Within DFT-PBEsol, Zn3Ga2 (P-3m1) (remark: without LO-TO splitting) is found to have a highest-frequency Γ mode without LO–TO splitting of 183 cm⁻¹.
La3C2 (P-3m1) was studied in rev-vdW-DF2, where its theoretical energy gap equals 0.00 eV.
Within optB88-vdW, Li2CdPbBr6 (R3) is found to have a theoretical energy gap of 2.84 eV.
Within DFT-PBEsol, 8H-zinc sulphide (under 12 GPa pressure) (remark: without LO-TO splitting) is found to have a highest-frequency Γ mode without LO–TO splitting of 397 cm⁻¹. Experiment gives ZnS (F-43m) at ambient pressure a highest zone-centre phonon of 277 cm⁻¹ (Raman scattering at room temperature).
Within DFT-r2SCAN, TaCuGe (P4/nmm) is found to have a (ρλ)_c of 33.69 10⁻¹⁶ Ω m².
Ta5Pt (Cmmm) was studied in DFT-PBEsol, where its incompressibility equals 229 GPa.
B2 ruthenium aluminide was studied in PBEsol+DMFT, where its largest paramagnetic-state d-shell local moment at long times equals 0.136 Bohr magnetons, its largest instantaneous d-shell magnetic moment equals 1.409 Bohr magnetons and its effective mass enhancement equals 1.197.
Within DFT-r2SCAN, La4Pd2Zn2BC (I4/mmm) (uniaxial strain ε = -1.2% along [100]) is found to have a theoretical energy gap of 0.00 eV.
Within mBJ, lithium stannate (Cmc21) is found to have a theoretical E_g^dir of 3.924 eV.
Within PBEsol+U, Cu2InGaSe2Te2 (C2) is found to have a theoretical energy gap of 0.33 eV.
Pd2CuAl3 (P-3m1) was studied in MACE-MPA-0 (machine-learned potential), where its incompressibility equals 141 GPa.
ScPtZn (I4mm) was studied in DFT-PBEsol, where its V/N equals 16.2 Å^3/atom.
Within DFT (LDA), Cd4SnSe5 (I4/mmm) (-2% uniaxial strain along [110]) is found to have a V/N of 22.4 Å^3/atom.
Within DFT-r2SCAN, Th2As2Se (P-3m1) is found to have a m_e* of 0.26 mₑ.
In3Al2As5 (I-4m2) was studied in PET-OMAD-S (machine-learned potential), where its arithmetic mean of the Voigt and Reuss shear moduli equals 28.54 GPa, its Young's modulus (Voigt–Reuss–Hill average) equals 73.63 GPa, its single-crystal elastic constant C11 equals 103.5 GPa, its single-crystal elastic constant C12 equals 26.98 GPa, its single-crystal elastic constant C13 equals 46.14 GPa and its single-crystal elastic constant C33 equals 81.00 GPa.
BaLi2Te2 (I4/mmm) was studied in DFT-r2SCAN, where its E_f equals -1.54 eV per atom.
Ag2HgSiSTe3 (Cm) was studied in PET-OMAD-S (machine-learned potential), where its min. optical phonon freq. at Γ (imag. as negative) equals 22.87 cm⁻¹.
Within SevenNet-0 (machine-learned potential), Pb5Se4Te (R-3m) ((0001) biaxial strain, ε = +1%) is found to have a V/N of 31.4 Å^3/atom.
Within HSE12s, TaNi2Si2 (I4/mmm) (remark: without LO-TO splitting) is found to have a highest-frequency Γ mode without LO–TO splitting of 566 cm⁻¹.
Sb3S2 (R-3m) was studied in PET-OMAD-S (machine-learned potential) (remark: without LO-TO splitting), where its highest-frequency Γ mode without LO–TO splitting equals 213 cm⁻¹.
Within r2SCAN+SOC, VNb2Mn3 (P4/mmm) (cell parameters taken from TaNb2Mn3) is found to have a DOS within ~0.2 eV of E_F of 0.313 states/eV per atom.
Within DFT-HSE06, MgHg2Zn2Se5 (I-4m2) is found to have a theoretical energy gap of 1.34 eV.
Within DFT-PBEsol, V3Cu4 (P6/mmm) is found to have a DOS within ~0.2 eV of E_F of 0.676 states/eV per atom, an arithmetic mean of the Voigt and Reuss shear moduli of 38.43 GPa, a Young's modulus (Voigt–Reuss–Hill average) of 106.9 GPa, a single-crystal elastic constant C11 of 249.7 GPa, a single-crystal elastic constant C12 of 137.6 GPa and a single-crystal elastic constant C13 of 96.80 GPa.
NaLi2Nb3O6 (Cm) was studied in r2SCAN+D3(BJ)-ATM (remark: doubtful: it includes the strain energy of another functional's geometry), where its E_f equals -2.55 eV per atom.